First-principles data

## wurtzite CdSe (space group P63mc), -0.8% biaxial strain in the (0001) plane
DFT (PBEsol) results
average volume per atom: 28.0 Å³ per atom
measured: unstrained CdSe (P63mc): volume 28.05 Å³/atom (diffraction)

## ordered Ba0.75Sr0.25Te (space group #221)
DFT (PBE) results
electron effective mass: 0.36 m₀

## Ba-Ca-Bi compound BaCaBi (space group #139)
SevenNet-0 (machine-learned potential) results
bulk elastic modulus: 18 GPa

## Ni-In-Sn compound NiInSn (space group #8)
DFT-LDA results
density: 8.644 g/cm3
average nearest-neighbour interatomic distance: 2.613 Å
lattice constant a: 14.26 Å
lattice constant b: 4.277 Å
unit cell dimension c: 6.090 Å
angle β between the conventional lattice vectors a and c: 115.0 degrees